* epsilon-InSe (P-6m2): PBE+D4 computed widest DOS gap near the Fermi level EF 0.309 eV, computed HOMO-LUMO gap 0.309 eV [expt.: band gap 1.31 eV (4 K, near-band-edge photoluminescence peak)]
* Mg2PCl (P-6m2), (11-20) surface, 11.2 Å film: DFT (PBEsol) nearest-neighbor distance averaged over all atoms 2.534 angstrom, extent of the slab's atomic coordinates along the surface normal 9.341 angstrom, shortest interatomic distance 2.446 angstrom
* monoclinic Sn4S5Te3 (Cm), aluminum atom occupying a tin lattice site (Al_Sn) (site 4 of 4), 25% Al doping: revTPSS electronic density of states near the Fermi level (within about 0.4 eV) 0.277 states/eV per atom
* AuCuSb2, film, in (10-10) orientation,, ≈11 Å thick, Sb → In substitution at the outermost Sb sites: DFT (PBE) nearest-neighbor distance averaged over all atoms 2.696 angstrom, thickness d from the bottommost to the topmost atom 9.561 angstrom, nearest-neighbour distance from a substitution site to the rest of the slab 2.745 angstrom
* rhombohedral Hg2Zn3S5 (R3m): Stillinger-Weber (force field) softest optical mode frequency at q = 0 (negative if unstable) 38.77 cm⁻¹
* orthorhombic Pt2GeSi (Pmn2_1): DFT (PBE) electronic density of states near the Fermi level (within about 0.2 eV) 0.251 states/eV per atom
* monoclinic YSc4N5 (C2/m), carbon atom occupying a nitrogen lattice site (C_N) (next to 6 Sc), sublattice concentration 1/15: RPBE (remark: doubtful) net magnetic moment of the simulation cell (spin only) 0.002 Bohr magnetons, maximum local spin moment 0.001 Bohr magnetons
* orthorhombic Ba4Ti2PtO10 (Cmce), neutral hydrogen at an interstitial site (H_i), 34-atom supercell, referenced to the pure elements: DFT (PBEsol) E_f 0.62 eV
* Cu (Fm-3m), Ni substituting for Cu, 1 in 27: DFT (PBEsol) cell length a 3.563 angstrom, mean dopant-site bond length (CN = 12) 2.511 angstrom, relative change in mean atomic volume -0.412 %
* monoclinic PtPdSe4 (P2_1/c), (010) facet, film thickness 11.8 Å: DFT (PBEsol) E_vac − E_CBM 4.47 eV
* fcc iridium, (110) facet, film thickness 8.2 Å: DFT (PBE) electronic density of states near the Fermi level (within about 0.2 eV) 1.263 states/eV per atom
* orthorhombic zirconium pentatelluride (ZrTe5) (Cmcm): PBE+D3(BJ) volume per atom 31.9 Å³/atom
* orthorhombic K3TaNb2O9 (Amm2): r2SCAN meta-GGA cell length a 3.978 angstrom, unit cell dimension b 17.07 angstrom, cell length c 5.707 angstrom
* monoclinic BaSnS2 (P2_1/c), (010) facet, film thickness 11.9 Å: AM05 E_vac − E_CBM 1.56 eV
* rhombohedral elemental antimony (R-3m): vdW-DF-C09 electronic density of states near the Fermi level (within about 0.4 eV) 0.239 states/eV per atom
* rhombohedral GST-124 (GeSb2Te4) (R3m): DFT-LDA volume per atom 29.8 Å³/atom